Calculated properties

Crystal & Space group & Case & Method & Remark & Result & observed \\
\hline
Au2Ag3Zr3 & Pmm2 & - & DFT (LDA) & doubtful: it includes the strain energy of another functional's geometry & E_form -0.2 eV atom⁻¹ & - \\
ReSSe & - & two-dimensional (2D) nanosheet & DFT-PBE & - & frequency of the lowest Γ-point optical mode (negative values denote imaginary frequencies) 132.0 cm⁻¹ & - \\
tantalum(IV) carbide (TaC) & P3m1 & - & rev-vdW-DF2 & - & DOS near EF (about ±0.4 eV) 0.418 states/eV per atom & - \\
AlGa3N4 & P-43m & -0.5% uniaxial deformation along [111] & SevenNet-0+D3(BJ) (machine-learned potential) & - & strain energy 0.292 meV atom⁻¹; tension-positive uniaxial stress -1.677 GPa & - \\
Li5SbO5 & C2/m & +3% uniaxial strain along [001] & DFT-PBE & - & V/N 11 A^3/atom & unstrained Li5SbO5 (C2/m): volume = 9.64 Å³/atom (diffraction) \\
ReMoWS6 & - & two-dimensional (2D) nanosheet, uniaxial ΔL/L0 = +2.4% along the in-plane direction orthogonal to a shortest lattice vector & DFT-PBEsol & - & workfunction 4.3 eV & - \\
PtCu3Al6 & Pm & -2% uniaxial strain along [001] & DFT-PBEsol & - & calculated band-gap energy 0.0 eV & - \\
Pd2CoRuSi8 & P4mm & - & DFT-PBEsol & - & mass density 5.652 g/cm³; average nearest-neighbor distance 2.388 angstrom; lattice constant a 3.848 angstrom; lattice constant c 11.86 angstrom; mean bond length between the Pd site and its 8 nearest neighbours 2.487 angstrom & - \\